Pt5Ta in #12 was studied in vdW-DF3-opt1, where its density of states within about 0.2 eV of the Fermi level equals 0.664 states/eV per atom.
C4Si2TaW in #156 was studied in GGA-PBEsol, where its density of states within about 0.2 eV of the Fermi level equals 0.308 states/eV per atom, its shear modulus (Hill average) equals 79.74 GPa, its Young's modulus (Hill average) equals 214.1 GPa, its elastic constant C11 equals 378.1 GPa, its elastic constant C12 equals 124.5 GPa and its elastic constant C13 equals 142.2 GPa.
Within r²SCAN, Hf2NSc in #194 (-1.2% strain applied along the [11-20] axis) is found to have a density of states within about 0.2 eV of the Fermi level of 0.832 states/eV per atom, an energy relative to the unstrained cell of 1.912 meV/atom and a uniaxial stress, positive in tension of -2.844 GPa.
CoCuSn4 in #123 was studied in HSE, where its density of states within about 0.2 eV of the Fermi level equals 0.294 states/eV per atom.
Mo in Im-3m (+1.6% biaxial strain in the (111) plane) was studied in GGA-PBEsol, where its density of states within about 0.2 eV of the Fermi level equals 0.623 states/eV per atom, its mean Fermi velocity equals 7.881 10⁵ m/s, its Drude plasma energy (mean over directions) equals 8.635 eV, its Drude plasma energy (in the basal plane) equals 8.642 eV, its Drude plasma energy (along c) equals 8.621 eV and its resistivity times mean free path, ρλ (mean over directions) equals 6.005 10⁻¹⁶ Ω m². In experiments on Mo (Im-3m), the product of resistivity and mean free path is 6.2 10⁻¹⁶ Ω m² (film, 295 K, by Fuchs' model, Fuchs-Sondheimer fit of resistivity against thickness). In experiments on unstrained Mo (Im-3m), the plasma energy is 7.5 eV, the plasma energy is 7.46 eV (Drude fit by eye to infrared optical constants) and the plasma energy is 5.78 eV (from infrared Drude fit, optical).
Within r²SCAN, Ir2PdCd3 in Cmmm is found to have a density of states within about 0.2 eV of the Fermi level of 0.470 states/eV per atom.
Within optB88-vdW+U, CaFeO2 in P4/mmm is found to have a density of states within about 0.2 eV of the Fermi level of 0.026 states/eV per atom, a spin polarisation near the Fermi level of 76.80 % and a largest spin moment on one atom of 3.719 μB.
Al2Co3W in #123 (+1.5% (001) biaxial strain) was studied in GGA-PBEsol, where its density of states within about 0.2 eV of the Fermi level equals 0.502 states/eV per atom, its energy relative to the unstrained cell equals 6.572 meV/atom and its mean in-plane stress, positive in tension equals 5.763 GPa.
Sc4Cu3 in R-3m (on the lattice of Sc4Ir3) was studied in HSE, where its density of states within about 0.2 eV of the Fermi level equals 0.674 states/eV per atom.
CuTiW in #129 (+3.6% biaxial strain parallel to (110), zero out-of-plane strain) was studied in LAK, where its density of states within about 0.2 eV of the Fermi level equals 0.505 states/eV per atom.
AuBaIn3 in #107 was studied in GGA-PBEsol, where its density of states within about 0.2 eV of the Fermi level equals 0.399 states/eV per atom.
Within GGA-PBEsol, TaZn2 in #139 is found to have a density of states within about 0.2 eV of the Fermi level of 0.294 states/eV per atom, a mean Fermi velocity of 6.902 10⁵ m/s, a shear modulus (Hill average) of 71.17 GPa, a Young's modulus (Hill average) of 183.8 GPa, a Drude plasma energy (mean over directions) of 5.304 eV and a Drude plasma energy (in the basal plane) of 6.062 eV.
Within BLYP, TiAuZnAl in Pmmm is found to have a density of states within about 0.2 eV of the Fermi level of 0.654 states/eV per atom and a mean Fermi velocity of 3.941 10⁵ m/s.
Ag4BC in #123 was studied in HISS, where its density of states within about 0.2 eV of the Fermi level equals 0.386 states/eV per atom.
SrPdAuSi2 in I-4m2 (+2.4% uniaxial strain along [110]) was studied in LDA (VWN), where its density of states within about 0.2 eV of the Fermi level equals 0.447 states/eV per atom.
AgSiSr in #194 (in the SrCuSi lattice) was studied in HSE (remark: doubtful: the average over energy may be far from the value at the Fermi level itself, and can even change the other way), where its density of states within about 0.2 eV of the Fermi level equals 0.346 states/eV per atom.